DFT results

Compound	Symmetry	Case	Theory	Remark	Result	observed
CsMnP	P4/nmm	AFM, alternating (110) planes	PBE	-	electronic density of states near the Fermi level (within about 0.4 eV) 0.413 states/eV per atom; largest local magnetic moment (spin contribution) 3.767 μB	CsMnP (P4/nmm): ordered moment = 3.55 μB (powder, for Mn, 5 K, neutron diffraction)
tungsten mononitride (WN)	P63/mmc	-	PET-MAD-S 1.6 (machine-learned potential)	-	volume per atom 10.0 Å^3/atom	WN (P-6m2): volume = 10.23 Å³/atom (diffraction)
TlInP2	R3m	-	PBEsol	-	lowest q = 0 optical phonon frequency ν_opt (minus sign if imaginary) 43.16 cm-1	-
Cu2InAlO4	C2/m	under uniaxial strain of -0.5% in the [100] direction	PBEsol	-	unit cell dimension a 11.45 angstrom; cell length b 3.049 angstrom; unit-cell parameter c 5.411 angstrom; volumetric mass density 5.909 g/cm3; avg. NN distance rNN 1.879 angstrom; minimum distance from Al to its nearest neighbors 1.905 angstrom	-
Ba10InAl10Pb	Pmm2	-	MACE-MPA-0 (machine-learned potential)	-	lowest q = 0 optical phonon frequency ν_opt (minus sign if imaginary) 26.63 cm-1	-
1T-HfS2	P-3m1	-1% uniaxial strain along [1-100]	PBE+D3(BJ)	-	average lateral strain 0.172 %	-
TiAgAl2	R3m	-	BLYP	-	volume per atom 17.8 Å^3/atom	-
ScAlN2	P4/mmm	+3% biaxial strain in the (100) plane	r2SCAN	-	volume per atom 10.5 Å^3/atom	-
MoNb2CN2	P3m1	-	PET-OMAD-S (machine-learned potential)	-	volume per atom 10.5 Å^3/atom	-
chromium(III) telluride (Cr2Te3)	R-3	-	MACE-MPA-0 (machine-learned potential)	-	G_VRH 25.38 GPa; Young's modulus E in the Hill approximation 63.17 GPa; elastic constant C11 79.49 GPa; elastic constant C12 24.45 GPa; elastic constant C13 27.66 GPa; elastic constant C33 56.30 GPa	-
Bi2S2Te	I4/mmm	at 2 GPa	SCAN	-	volume per atom 26.7 Å^3/atom	-
Ta2MoLi	Fm-3m	on the lattice of Ta2MoZn	r2SCAN	without LO-TO splitting	top zone-centre optical mode 452 cm-1	-
InGaO3	R32	-0.75% isotropic strain within the (0001) plane	HSE06@PBE	-	theoretical band gap Eg 2.96 eV	unstrained InGaO3 (β-Ga2O3 type, C2/m): band gap = 3.3 eV (approximate)
Sr3ZrSn2O9	P-3m1	-	r2SCAN	-	ΔHf -2.83 eV/atom	-
Cu2NBr	C2	-	LDA	-	volumetric mass density 6.044 g/cm3; avg. NN distance rNN 2.039 angstrom; unit cell dimension a 4.571 angstrom; cell length b 4.571 angstrom; unit-cell parameter c 5.812 angstrom; average Br-site bond length (4 nearest neighbors) 2.538 angstrom	-
AlVSe4	I-4	-	PET-OMAD-S+D3(BJ) (machine-learned potential)	without LO-TO splitting	top zone-centre optical mode 388 cm-1	-
zirconium monoarsenide (ZrAs)	Fm-3m	-	SevenNet-l3i5 (machine-learned potential)	-	volume per atom 20.6 Å^3/atom	ZrAs (P63/mmc): volume = 20.16 Å³/atom (diffraction)
TiZr2VN4	P4mm	-	LDA	doubtful: it includes the strain energy of another functional's geometry	ΔHf -2.13 eV/atom	-
SiWO5	Pm	-	r2SCAN	-	theoretical minimum direct band gap 3.005 eV	-
CuAl3	R-3m	+1.5% biaxial strain in the (11-20) plane	PBE	-	volume per atom 15.4 Å^3/atom	-
SrMnBi2	I-4m2	-	PW91	-	magnetic moment 0.00 Bohr magnetons per atom	-
AlBN2	Cm	at 4 gigapascals	rev-vdW-DF2	-	maximum first-shell B–neighbour separation r_max 1.529 angstrom; volumetric change -4.609 %	-
Sr2ScTaO6	C2/c	+1% isotropic strain within the (001) plane	MACE-MPA-0 (machine-learned potential)	-	lowest q = 0 optical phonon frequency ν_opt (minus sign if imaginary) -63.19 cm-1	-
CuCoNiAl	F-43m	-	PET-OMat-S (machine-learned potential)	not the ground state	lowest q = 0 optical phonon frequency ν_opt (minus sign if imaginary) 171.8 cm-1	-